Computed values

Within PET-MAD-S 1.6 (machine-learned potential), Sr2AsBr (No. 166) (remark: without LO-TO splitting) is found to have a maximum zone-center phonon frequency (no LO-TO splitting) of 162 cm^-1.
calcium carbodiimide (No. 166) was studied in r²SCAN, where its volume equals 14.5 Å3/atom. As measured, it has a volume of 14.54 Å³/atom (diffraction).
Within r²SCAN, fcc copper (at 1.5 GPa) is found to have a volume of 11.3 Å3/atom. Measurements on Cu (Fm-3m) at ambient pressure find a volume of 11.60 Å³/atom (diffraction).
strontium nitride hydride (No. 166) was studied in PET-OMAD-S (machine-learned potential), where its heat of formation equals -0.71 eV per atom.
Within PET-OMat-S (machine-learned potential), hexagonal indium mononitride is found to have a volume of 16.1 Å3/atom. In experiments on it, the volume is 15.39 Å³/atom (diffraction).
NaMgGe (P4/nmm) was studied in GGA-PBE (remark: doubtful), where its D(E) averaged from about 0.2 eV below to about 0.2 eV above EF equals 0.472 states/eV per atom.
Within GGA-PBEsol, CsK3Cl4 (No. 221) (remark: doubtful) is found to have a hole effective mass (harmonic mean over directions) of 1.187 mₑ.
Within PET-OMAD-S (machine-learned potential), zincblende magnesium selenide is found to have an incompressibility of 44 GPa. In the lab, MgSe (Fm-3m) shows a bulk modulus of 62.8 GPa (powder, energy-dispersive X-ray diffraction under pressure).
Mg3Be (No. 194) was studied in GGA-PBEsol (remark: doubtful: the cell and its end members may not have kept one structure), where its ΔH_mix from the P63/mmc end members Be and Mg equals 243.1 meV atom⁻¹.
Within GGA-PBEsol, HfWSi (No. 156) (remark: without LO-TO splitting) is found to have a maximum zone-center phonon frequency (no LO-TO splitting) of 429 cm^-1.
BeZnS2 (No. 156) (+3% uniaxial strain along [0001], other dimensions held) was studied in PET-OMAD-S (machine-learned potential), where its total energy per atom referenced to zero strain equals 8.488 meV atom⁻¹ and its uniaxial stress (tension positive) equals 5.264 GPa.
Within GGA-PBEsol, Föppl-structure dilithium peroxide (at 1.5 GPa) is found to have a lowest zone-center optical phonon frequency (negative if imaginary) of 136.4 cm^-1, a lattice thermal conductivity at room temperature, averaged over x, y and z of 6.835 W/m·K, a lattice thermal conductivity κ⊥ (normal to c) at room temperature of 7.495 W/m·K, a c-axis phonon thermal conductivity κph at room temperature of 5.513 W/m·K and an isotopically pure lattice thermal conductivity κ_pure at room temperature, averaged over x, y and z of 6.901 W/m·K.
Within LDA, ScInN2 (P4/mmm) (at 6 GPa) is found to have a theoretical electronic band gap of 0.54 eV.
Within r²SCAN, NbTaN2 (P-3m1) is found to have a D(E) averaged from about 0.2 eV below to about 0.2 eV above EF of 0.268 states/eV per atom, an average electron speed at the Fermi level of 4.439 10⁵ m/s, a direction-averaged Drude plasma frequency of 4.517 eV, a Drude plasma frequency for light polarized in the basal plane of 4.713 eV, a c-axis Drude plasma frequency of 4.098 eV and a mean ρ0 × λ over crystal directions of 16.54 10⁻¹⁶ Ω m².
Within r²SCAN, VRuSi (F-43m) is found to have a volume of 15.4 Å3/atom.
Hf3TiC4 (Pm-3m) was studied in GGA-PBEsol, where its D(E) averaged from about 0.4 eV below to about 0.4 eV above EF equals 0.155 states/eV per atom, its Hill-averaged shear modulus GH equals 190.0 GPa, its Young's modulus E in the Hill approximation equals 456.4 GPa, its frequency of the highest optical mode at Γ in the computed cell equals 607.1 cm^-1, its energy relative to the composition-weighted average of TiC and HfC in their Fm-3m forms equals 46.35 meV atom⁻¹ and its νH equals 0.201.
Sc2PC2 (No. 139) was studied in PET-OMAD-S (machine-learned potential), where its incompressibility equals 147 GPa.
L12 AuCu3 (No. 221) was studied in PBE+SOC, where its D(E) averaged from about 0.2 eV below to about 0.2 eV above EF equals 0.259 states/eV per atom and its average electron speed at the Fermi level equals 8.378 10⁵ m/s.
Within GGA-PBEsol, rhombohedral KO3Nb (R3m) is found to have a volume of 12.8 Å3/atom. In the lab, KO3Nb (P4mm) shows a volume of 12.98 Å³/atom (diffraction).
magnesium monoxide (No. 225) (+1.5% shear strain between [110] and [001]) was studied in LDA, where its theoretical Eg (direct) equals 4.563 eV. Measurements on unstrained MgO (Fm-3m) find a band gap of 7.8 eV.
nitratine (nitrate of soda) (No. 167) was studied in r²SCAN (remark: doubtful), where its c-axis lattice parameter equals 16.24 Å, its shortest Na–neighbor distance in the first coordination shell equals 2.365 Å and its longest Na bond length in the first coordination shell equals 2.365 Å. When it is measured, a = 5.07, c = 16.82 Å (calcite type, 298 K).
Within GGA-PBEsol, TaMoW2 (P4/mmm) is found to have a single-crystal elastic constant C33 of 486.3 GPa, a single-crystal elastic constant C44 of 114.2 GPa, a direction-averaged Drude plasma frequency of 6.985 eV, a Drude plasma frequency for light polarized in the basal plane of 6.935 eV, a c-axis Drude plasma frequency of 7.084 eV and a mean ρ0 × λ over crystal directions of 9.917 10⁻¹⁶ Ω m².
Within GGA-PBEsol, ZrMoGe2 (No. 166) is found to have a product of resistivity and electron mean free path in the ab plane of 13.03 10⁻¹⁶ Ω m² and a bulk resistivity × MFP, c direction of 30.29 10⁻¹⁶ Ω m².
Within PBE+D3(BJ), H2CdO2 (P-3m1) is found to have a hole effective mass (harmonic mean over directions) of 1.167 mₑ, a Hill-averaged shear modulus GH of 23.08 GPa, a Young's modulus E in the Hill approximation of 59.60 GPa, a single-crystal elastic constant C11 of 108.4 GPa and a single-crystal elastic constant C12 of 52.91 GPa.
RuAgCu2 (No. 156) was studied in r²SCAN, where its mean ρ0 × λ over crystal directions equals 7.346 10⁻¹⁶ Ω m², its product of resistivity and electron mean free path in the ab plane equals 5.978 10⁻¹⁶ Ω m², its bulk resistivity × MFP, c direction equals 13.55 10⁻¹⁶ Ω m², its νH equals 0.361, its polycrystalline longitudinal elastic wave velocity vl equals 4.880 km/s and its shear sound speed (polycrystalline) equals 2.278 km/s.
Within GGA-PBEsol, CsCl-type IrAl (remark: doubtful) is found to have a D(E) averaged from about 0.2 eV below to about 0.2 eV above EF of 0.313 states/eV per atom and an average electron speed at the Fermi level of 4.156 10⁵ m/s.
Within LDA, copper dialuminide (No. 164) (on the lattice of NiAl2) (remark: doubtful) is found to have an average electron speed at the Fermi level of 10.46 10⁵ m/s.
RhGa (No. 198) was studied in GGA-PBEsol, where its polycrystalline longitudinal elastic wave velocity vl equals 5.349 km/s, its shear sound speed (polycrystalline) equals 2.692 km/s and its Debye temperature ΘD from the average sound velocity equals 374.1 K.
gamma-TiCu (No. 129) (+3% biaxial strain in the (001) plane) was studied in GGA-PBEsol, where its volume equals 14.2 Å3/atom. Experimentally, unstrained TiCu (P4/nmm) has a volume of 14.22 Å³/atom (diffraction).
yttrium hexaboride (No. 221) (at 5 GPa) was studied in GGA-PBEsol (remark: doubtful), where its average distance an electron travels between collisions at room temperature equals 3.369 nm.
Within PET-OMAD-S (machine-learned potential), In2PSb (R3m) is found to have a volume of 29.8 Å3/atom.
YAu2 (No. 139) (on the lattice of ScAu2) was studied in LDA, where its lowest zone-center optical phonon frequency (negative if imaginary) equals 122.7 cm^-1.